PET-OMat-S (machine-learned potential) run on Ta2WMoC2 (space group Pm, #6) finished: compression modulus = 260 GPa
rigid-ion Morse (force field) run on cuprite Cu2O, at 8 GPa finished: average volume per atom = 12.2 Å³ per atom [experiment: Cu2O (Pn-3m) at ambient pressure: volume 12.97 Å³/atom (diffraction)]
r2SCAN meta-GGA run on MgAs2 (space group I4_122, #98) finished: formation energy per atom = -0.43 eV/atom
HSE06 hybrid DFT run on RhAsTe (space group Pmn2_1, #31) (remark: doubtful: it includes the strain energy of another functional's geometry) finished: formation energy per atom = -0.70 eV/atom
HSE06 hybrid DFT run on SrFe2S4 (space group I4/m, #87) finished: mass density = 3.264 g/cm3, average nearest-neighbor distance = 2.369 Å, a = 7.660 Å, c-axis lattice parameter = 5.679 Å, average distance from the Sr site to its 12 nearest neighbors = 3.630 Å
DFT (PBEsol) run on ZrCoNiSi2 (space group I-4m2, #119) finished: near-Fermi-level density of states (DOS, window half-width ≈ 0.2 eV) = 0.700 states/eV per atom, degree of spin polarisation around EF = 11.67 %, max. atomic spin moment ms = 0.366 μ_B
r2SCAN+SOC run on Ba2Y2Ag2SeS5 (space group Cm, #8) finished: average electron effective mass = 0.46 m₀
DFT-LDA run on Ta3Sb (space group Pm-3m) finished: average volume per atom = 17.8 Å³ per atom [experiment: Ta3Sb (Pm-3n): volume 18.24 Å³/atom (diffraction)]
DFT (PBEsol) run on LaAuOS (space group Cmme, #67) finished: average volume per atom = 18.8 Å³ per atom
DFT (PBEsol) run on BaSrCrTaO6 (space group F-43m) (remark: not the ground state) finished: compression modulus = 180 GPa
DFT (PBEsol) run on SnPbGe4S2Te4 (space group Cm, #8), biaxially strained by -1.5% in the (001) plane finished: frequency of the lowest Γ-point optical mode (negative values denote imaginary frequencies) = 41.91 cm-1
rMS-RPBEl run on WAlO4 (space group Cmmm, #65), -4.5% axial strain in the [001] direction finished: near-Fermi-level density of states (DOS, window half-width ≈ 0.2 eV) = 0.189 states/eV per atom, strain-induced change in total energy = 27.72 meV/atom, uniaxial normal stress (compression negative) = -20.06 GPa
DD-RSH-CAM run on CaMg2As2O8 (space group P-3, #147), at the lattice parameters of CaMg2P2O8 finished: calculated band gap Eg = 8.74 eV
OFR2 run on KRbAu2 (space group P4/mmm, #123) finished: average volume per atom = 31.0 Å³ per atom
DFT (PBEsol) run on HfTiN2O (space group I4mm, #107), biaxially strained by +1.6% in the (110) plane finished: frequency of the lowest Γ-point optical mode (negative values denote imaginary frequencies) = 171.8 cm-1
r2SCAN meta-GGA run on NbMoW (space group Imma, #74) finished: near-Fermi-level density of states (DOS, window half-width ≈ 0.2 eV) = 1.059 states/eV per atom, intraband plasma frequency ωp (isotropic average) = 3.789 eV, bulk resistivity × MFP, directional mean = 10.87 10⁻¹⁶ Ω m²